According to PET-MAD-S 1.6 (machine-learned potential), cubic perovskite SnPbO3 (remark: without LO-TO splitting) has a top optical phonon of 679 cm⁻¹. At the DFT-LDA level, zinc-blende InN shows a bulk modulus of 149 GPa. In experiments on InN (P63mc), the bulk modulus is 126 GPa (powder). At the DFT (PBE) level, orthorhombic ordered Mg0.5Zn0.5O (#65) (biaxially strained by -0.8% in the (001) plane) shows a longest distance from O to its first shell of neighbours of 2.029 Å and a strain normal to the (001) plane of 0.752 %. According to PBEsol+D3(BJ), orthorhombic ordered Sn0.5Ge0.5O2 (#65) (biaxially strained by -2% in the (001) plane) has a volume of 11 Å³ per atom. At the r2SCAN meta-GGA level, rhombohedral TaScP2Cl2 (#166) shows a density of states within about 0.2 eV of the Fermi level of 0.485 states/eV per atom. According to DFT (PBEsol), CsLuTi2O6 (Amm2) (at 1.5 GPa) has a mean electron mass of 1.78 electron masses. According to DFT (PBEsol), V2InO4 (Fd-3m) (remark: not the ground state; doubtful: it includes the strain energy of another functional's geometry) has an energy of formation of -2.0 eV per atom. According to HSE06 hybrid DFT, a nanosheet of GeSSe (using the SnSSe cell parameters) has an electron affinity of 5.7 eV. According to HSE06 hybrid DFT, cubic TiPbO3 (at 7.5 gigapascals) has a calculated smallest direct gap of 2.646 eV. According to DFT (PBEsol), orthorhombic ordered CuIn0.5Al0.5O2 (#44) (-3% equibiaxial strain in (100), other strain components zero) has a mean electron mass of 0.62 electron masses. At the DFT (PBE) level, tetragonal intermetallic WCu (#123) shows a density of states within about 0.2 eV of the Fermi level of 0.788 states/eV per atom and a mean Fermi velocity of 4.899 10⁵ m/s. At the r2SCAN+D3(BJ) level, NbW3Se8 (Pmm2) (-3% uniaxial strain along [100], other dimensions held) shows a mean distance to the nearest neighbour of 2.525 Å, a shortest distance from Se to its first shell of neighbours of 2.521 Å and a longest distance from Se to its first shell of neighbours of 2.586 Å.